We ran AM05 on L10 PtFe (P4/mmm) (remark: not the ground state) and found that its DOS within ~0.4 eV of E_F is 1.201 states/eV per atom and its largest local spin magnetic moment μ_spin is 2.790 μ_B. Experimentally, it has an ordered moment of 2.8 μB (for Fe, by neutron diffraction, on a bulk sample).
When MgTi2O4 (Cmcm, #63) (+3% (001) biaxial strain) is calculated with revTPSS, the DOS within ~0.4 eV of E_F is 0.465 states/eV per atom.
When Ir2AgRh3Ni2Al8 (Amm2, #38) is calculated with HSE, the DOS within ~0.4 eV of E_F is 0.269 states/eV per atom.
When As2TeSeBr2 (Cm, #8) is calculated with r2SCAN+D3(BJ), the DOS within ~0.4 eV of E_F is 0.198 states/eV per atom.